Calculated properties

1. RaIn2Br6 [R3]: rev-vdW-DF2 computed energy band gap 2.43 eV
2. CoSc2 [I4/mcm]: PBEsol+DMFT largest lasting magnetic moment of any d shell in the paramagnetic regime 0.057 Bohr magnetons, largest instantaneous d-shell moment m_inst 1.407 Bohr magnetons, mass enhancement factor 1.056
3. CsIrSe2 [P63/mmc]: B3LYP volume per atom 26.9 A^3/atom
4. Mg5Se2Te3 [R3m]: DFT-PBEsol volume per atom 30.3 A^3/atom
5. Mg3S2Se [Immm]: GW (G0W0@HSE06) computed energy band gap 3.89 eV
6. ordered Sn0.3Si0.7 [I-4m2], -1% biaxial strain in the (001) plane: r2SCAN+rVV10 volume per atom 23.5 A^3/atom
7. ordered Si0.5Ge0.5S1.5Se0.5 [P1]: DFT (LDA) computed energy band gap 1.81 eV
8. La4Y4Bi3Sb [I4mm]: PET-MAD-S 1.6 (machine-learned potential) enthalpy of formation -0.90 eV atom⁻¹
9. trigonal silver dicyanamide (AgC2N3), +1% uniaxial strain along [1-100]: DFT-HSE06 computed energy band gap 4.54 eV
10. Cs3SO4F [P-43m]: DFT-PBEsol computed E_g (direct) 4.602 eV
11. SnMgSe2 [P63mc]: rVV10 (remark: without LO-TO splitting) highest phonon wavenumber at q = 0 (without LO–TO splitting) 292 cm^-1
12. Al5W [R-3c]: MS1 volume per atom 15.3 A^3/atom
13. ordered CdS0.5Se0.5 [P-4m2]: PET-MAD-S 1.6 (machine-learned potential) (remark: without LO-TO splitting) highest phonon wavenumber at q = 0 (without LO–TO splitting) 276 cm^-1
14. Pd5SnSe2 [I4/mmm], +1.5% biaxial strain in the (001) plane: r2SCAN+D3(BJ) lattice strain Δd/d_0 of the (001) planes -1.919 %
15. Al3IrPt2 [Cmmm]: DFT-r2SCAN enthalpy of formation -0.97 eV atom⁻¹
16. TiHfAu [P4/nmm]: DFT-PBEsol ab-plane ρ × λ 8.472 10⁻¹⁶ Ω m², out-of-plane (c-axis) ρλ product 20.92 10⁻¹⁶ Ω m², Poisson's ratio from the Hill-averaged bulk and shear moduli 0.312, longitudinal wave speed c_L in a polycrystal 3.997 km/s, shear sound speed (polycrystalline) 2.087 km/s, Debye characteristic temperature from elastic data 264.4 K
17. ordered Ga1.5Al0.5NP [P3m1]: DFT-r2SCAN (remark: doubtful: differences from other cells or methods may come from unequal k-meshes, smearings or other settings) frequency of the lowest Γ-point optical mode (negative values denote imaginary frequencies) 69.57 cm^-1
18. Cu2LaSi3 [P6/mmm]: DFT-HSE06 (remark: without LO-TO splitting) highest phonon wavenumber at q = 0 (without LO–TO splitting) 337 cm^-1
19. Sb3AlN3P [P3m1]: DFT-r2SCAN (remark: doubtful: the gap is so narrow that the bands may be crossed or inverted) computed E_g (direct) 0.641 eV
20. zinc-blende AlAs [F-43m]: PBEsol+D4 (remark: without LO-TO splitting) highest phonon wavenumber at q = 0 (without LO–TO splitting) 360 cm^-1; vs lab value: highest zone-centre phonon = 363 cm⁻¹ (zinc blende, Raman)
21. NaSSe2Tl [Cm]: DFT-PBEsol volume per atom 26.4 A^3/atom
22. Na2RbSc3Se6 [Cm]: DFT-r2SCAN low-frequency dielectric constant 16.3
23. Ge6SSe2Te3 [C2], on the lattice of Sn6Se2Te3S: DFT-PBEsol (remark: without LO-TO splitting) highest phonon wavenumber at q = 0 (without LO–TO splitting) 250 cm^-1
24. ordered Mg0.4Zn0.4Cd0.2S0.4Te0.6 [Cm]: DFT-r2SCAN computed energy band gap 1.48 eV